First-principles data

orthorhombic Ru2V2CN3 (space group Cmmm) was studied in DFT-PBEsol, where its V/N equals 9.1 Å^3/atom.

tetragonal SiSn (space group I-4) (biaxially strained by -0.8% in the (001) plane) was studied in BEEF-vdW, where its V/N equals 27.6 Å^3/atom.

Within DFT (r2SCAN), rhombohedral Na5H4F (space group R-3m) is found to have a V/N of 13.2 Å^3/atom.

Measurements on unstrained Cu3N (Pm-3m) find a volume of 13.87 Å³/atom (diffraction). Cu3N (space group Pm-3m) (+0.8% biaxial strain in the (110) plane) was studied in DFT-PBEsol, where its V/N equals 13.4 Å^3/atom.

orthorhombic Zr2FeRh intermetallic (space group Cmmm) was studied in DFT-PBEsol, where its V/N equals 16.4 Å^3/atom.

Within DFT-PBEsol, Sr2HfTiO6 (space group P4/mmm) (at 10 GPa) is found to have a V/N of 12.2 Å^3/atom.

Measurements on C3H5N9 (P-1) find a volume of 9.92 Å³/atom (150 K, diffraction). triclinic C3H5N9 (space group P-1) was studied in r2SCAN+D3(BJ)-ATM, where its V/N equals 9.7 Å^3/atom.

Experimentally, Pt3Te4 (R-3m) at ambient pressure has a volume of 23.21 Å³/atom (diffraction). mitrofanovite Pt3Te4 (at 2 gigapascals) was studied in DFT (r2SCAN), where its V/N equals 23.5 Å^3/atom.

monoclinic Sn5STe4 (space group C2/m) was studied in DFT (r2SCAN), where its V/N equals 30.6 Å^3/atom.

tetragonal chromium platinum phosphide (CrPt6P) (space group P4/mmm) was studied in DFT (r2SCAN), where its V/N equals 15.0 Å^3/atom.

Within DFT (r2SCAN), monoclinic Fe2S3N (space group C2/m) (ordering with C2/m symmetry, 0% of pairs unlike) is found to have a V/N of 13.0 Å^3/atom.

Experimentally, Ta2O5 (Pmmm) has a volume of 12.73 Å³/atom (diffraction). B-ditantalum pentoxide (space group C2/c) was studied in DFT (r2SCAN), where its V/N equals 12.0 Å^3/atom.

Within DFT-PBEsol, monoclinic potassium sodium manganese chloride (KNaMnCl6) (space group C2) (moments aligned in the same direction) is found to have a V/N of 27.9 Å^3/atom.

orthorhombic Sc2CoRh3Sn2 intermetallic (space group Fmmm) (-1.5% axial strain in the [100] direction) was studied in DFT (r2SCAN), where its V/N equals 16.0 Å^3/atom.

monoclinic TaNb2Ru8Co intermetallic (space group Cm) (biaxially strained by -1% in the (001) plane) was studied in MACE-MPA-0 (machine-learned potential), where its V/N equals 14.6 Å^3/atom.

Within DFT-PBEsol, trigonal Nb4Ga2BC (space group P-31m) is found to have a V/N of 14.5 Å^3/atom.